[HSE06 hybrid DFT] Au₂GeS₄Zn (Pmn2₁, #31): formation energy = -0.31 eV/atom
[HSE06 hybrid DFT] CdAl₂O₄ (cadmium aluminate) (Imma, #74), ε_biax = +3% in the (001) plane: volume = 10.9 Å³/atom
[PET-OMAD-S (machine-learned potential)] Ga5Al3P8 (Amm2): bulk modulus = 80 GPa
[DFT (PBEsol)] Zn6S2Te3Se (P1): mean electron effective mass = 0.11 m_e
[DFT (PBEsol)] CGeLaSiW₂ (P4mm, #99), cell parameters taken from LaCr₂SiGeC: bulk modulus = 300 GPa
[HSE06 hybrid DFT] BaCuPS₄ (I-4, #82): computed smallest direct gap = 3.490 eV
[PET-MAD-S 1.6+D3(BJ) (machine-learned potential)] Al4PAsBiSb (Pm): volume = 25.6 Å³/atom
[DFT (PBEsol)] Au₃Mg₅ (Cmmm, #65): formation energy = -0.50 eV/atom
[PET-OMat-S (machine-learned potential)] AgNiSn (F-43m, #216): lowest optical phonon at the zone centre (negative if imaginary) = 127.2 cm⁻¹
[BEEF-vdW] S₄Te₂VZr₂ (Cm, #8): net magnetic moment = 0.14 μB/atom
[TASK] C₁₆H₁₀CdN₄O₂ (P-1, #2): computed smallest direct gap = 2.913 eV
[v2-sregTM] NbNiO₃ (R-3c, #167): net magnetic moment = 0.20 μB/atom
[r2SCAN meta-GGA] AgCuGeHgTe₄ (C2, #5), atomic ordering with C2 symmetry (remark: doubtful: it includes the strain energy of another functional's geometry): formation energy = -0.08 eV/atom
[r2SCAN meta-GGA] Ti2RuCoSb2 (R3m), on the lattice of Ti2FeCoSb2: density of states within about 0.2 eV of the Fermi level = 0.871 states/eV per atom
[r2SCAN meta-GGA] Ge₂RuSn₃Y₃ (P-62m, #189): lattice constant a = 7.445 Å, lattice constant c = 4.206 Å, density = 7.150 g/cm³, mean distance to the nearest neighbour = 2.884 Å, shortest distance from Y to its first shell of neighbours = 3.043 Å, longest distance from Y to its first shell of neighbours = 3.383 Å
[B1WC] zircon scandium vanadate, ε_biax = +3% in the (110) plane: computed smallest direct gap = 3.965 eV; vs experiment: unstrained ScVO4 (I41/amd): optical gap = 3.49 eV (77 K, lowest band of the luminescence excitation spectrum)
[DFT-LDA] As₂O₂S (C2, #5): hole mass (harmonic mean over directions) = 1.025 m_e
[r²SCAN-L] ZrPdAuIn (F-43m), +2% biaxial strain in the (111) plane: volume = 19.3 Å³/atom
[r2SCAN meta-GGA] BiCu₂InSn (C2/m, #12), cell parameters taken from InAu₂SnBi: mean distance to the nearest neighbour = 2.735 Å, mean distance from the Cu site to its first shell of neighbours = 2.836 Å
[DFT (PBEsol)] Al₅N₃O₃ (Pmm2, #25): formation energy = -2.13 eV/atom
[r2SCAN meta-GGA] Co₂In₂SbSn (R3m, #160): volume = 19.3 Å³/atom
[r2SCAN meta-GGA] Ba₂Cu₆In (P-3m1, #164): formation energy = 0.07 eV/atom
[PET-OMAD-S (machine-learned potential)] Sc4In3Se (Cmmm): lowest optical phonon at the zone centre (negative if imaginary) = -55.68 cm⁻¹
[DFT (PBEsol)] NbPdTa (P4/nmm, #129), ε_biax = -3% in the (001) plane: density of states within about 0.2 eV of the Fermi level = 0.706 states/eV per atom, energy relative to the unstrained cell = 28.74 meV/atom, mean in-plane stress, positive in tension = -9.364 GPa
[r2SCAN meta-GGA] S₄Sc₂Sr (I422, #97): volume = 26.3 Å³/atom; vs experiment: S4Sc2Sr (Pnma): volume = 21.44 Å³/atom (diffraction)
[MACE-MPA-0 (machine-learned potential)] Li2SiSe2S (Cmc21): bulk modulus = 27 GPa
[SCAN+rVV10] S₄Sb₃ (C2/m, #12): volume = 24.8 Å³/atom
[SCAN] AsB₂P (P3m1, #156), ε_biax = +1.2% in the (0001) plane: volume = 12.9 Å³/atom
[r²SCAN+D3(BJ)-ATM] C₄O₂Se₄ (P2₁/c, #14), at a pressure of 3 GPa: computed smallest direct gap = 2.471 eV
[AM05] InMnRh₂ (P4/mmm, #123), ε_biax = -2% in the (001) plane: density of states within about 0.2 eV of the Fermi level = 0.655 states/eV per atom, mean Fermi velocity = 2.558 10⁵ m/s, spin polarisation near the Fermi level = 70.89 %, largest spin moment on one atom = 3.566 μB
[DFT (PBEsol)] Al₂SeSn (I-42d, #122): mean electron effective mass = 0.08 m_e
[TPSSh] Ag₂MgSe₄Sn (I-42m, #121): computed smallest direct gap = 0.880 eV